Computed values

Formula  Space group  Case  Functional  Remark  Result  measured
AgAu5HgPd2  P-1, No. 2  P-1 order with 100% unlike pairs  PBEsol  -  cell volume per atom 16.7 A^3/atom  -
MgRhSi2  P21/m, No. 11  -  PBEsol  -  Debye temperature from elastic wave velocities 356.7 K  -
GeNbSiZr  Pmmm, No. 47  -  revTPSS  -  calculated electronic band gap 0.00 eV  -
Cu3Ga2Ni3  Pmmm, No. 47  -  r²SCAN+rVV10  -  calculated electronic band gap 0.00 eV  -
CsAuSe2  P4/mbm  at 2 GPa  GW (G₀W₀@r²SCAN)  -  calculated electronic band gap 2.08 eV  -
zinc-blende gallium nitride  -  -  PBEsol  -  unit-cell edge length a 4.498 Å; density 6.110 g/cc; average distance from each atom to its closest neighbor 1.948 Å; shortest N–neighbor distance in the first coordination shell 1.948 Å; largest N–ligand distance in the first coordination shell 1.948 Å  a = 4.49 Å, density = 6.095 g/cm³ (zincblende)
ordered ZnGa0.5Al0.5  C2/m, No. 12  -  HSE06  doubtful: it relaxed to a cell whose proportions differ from the given one's by over 8%  cell volume per atom 16.2 A^3/atom  -
Pd4Pt3  R3, No. 146  on the lattice of Pt3Ni4  PBEsol  -  C33 746.2 GPa; C44 104.1 GPa; νH 0.387; longitudinal sound speed in the polycrystalline material 6.002 km s⁻¹; isotropic aggregate VS 2.578 km s⁻¹; Debye temperature from elastic wave velocities 372.8 K  -
Br6CdSi  R-3, No. 148  -  PBEsol  -  average electron effective mass 0.28 m₀  -
TaN  P63/mmc  at 1.5 GPa  r²SCAN  -  cell volume per atom 10.8 A^3/atom  TaN (P63/mmc) at ambient pressure: volume = 9.89 Å³/atom (diffraction)
Ni3Ti5  P4/mmm, No. 123  +2.4% biaxial strain in the (001) plane  r²SCAN  -  unit-cell edge length a 3.047 Å; c lattice constant 12.41 Å; density 5.985 g/cc; average distance from each atom to its closest neighbor 2.609 Å; shortest Ti–neighbor distance in the first coordination shell 2.563 Å; largest Ti–ligand distance in the first coordination shell 3.262 Å  -
YUO4  I41/amd  -  LDA (VWN)  -  magnetic moment 0.17 Bohr magnetons per atom  -
Co6InNi  P4/mmm, No. 123  -  HSE06  -  calculated electronic band gap 0.00 eV  -
FeMoTa2  Fm-3m, No. 225  -  rSCAN  -  calculated electronic band gap 0.00 eV  -
AgC2N3 (silver dicyanamide)  Pnma, No. 62  -  LC-ωPBE  -  calculated electronic band gap 10.12 eV  -
MgS7SeZn7  P3m1, No. 156  -  PBEsol  -  E_onset (α = 10 μm⁻¹) 3.437 eV; reflectivity at 589 nm 21.82 %; refractive index n (λ = 589 nm) 2.751; extinction coefficient at 589 nm 0.070; refractive index n (λ = 193 nm) 2.251; extinction coefficient at 193 nm 2.192  -